Computed values

Task: estimate the PET-OMAD-S (machine-learned potential) result for Ag<sub>2</sub>Zn<sub>3</sub>Ga<sub>3</sub> [No. 155].
Answer: volume per atom 15.8 Å³ per atom

When SrF2 (Fm-3m) at ambient pressure is measured, the volume is 15.54 Å³/atom (diffraction).
Task: estimate the r2SCAN meta-GGA result for Ni2In-type strontium fluoride (at 6 GPa).
Answer: volume per atom 13.0 Å³ per atom

Task: estimate the BEEF-vdW result for TaZrSe<sub>2</sub> [No. 194].
Answer: volume per atom 22.0 Å³ per atom

Task: estimate the DFT (PBEsol) result for Fe13Ge3 [Pm-3m] (+0.75% biaxial strain in the (001) plane).
Answer: volume per atom 11.2 Å³ per atom

Task: estimate the r2SCAN meta-GGA result for Co<sub>2</sub>Ir<sub>6</sub>Ni [No. 69].
Answer: volume per atom 13.2 Å³ per atom

In experiments on unstrained CuAs2O4 (P42/mbc), the volume is 14.69 Å³/atom (diffraction).
Task: estimate the PET-OMat-S+D3(BJ) (machine-learned potential) result for copper(II) metaarsenite [No. 135] (+0.75% biaxial strain in the (110) plane).
Answer: volume per atom 15.2 Å³ per atom

Task: estimate the r2SCAN meta-GGA result for Cs<sub>3</sub>InF<sub>4</sub> [No. 160].
Answer: volume per atom 26.5 Å³ per atom

Q: What does DFT-LDA give for Sb<sub>4</sub>SeS<sub>2</sub> [No. 166]?
A: The volume per atom is 25.3 Å³ per atom.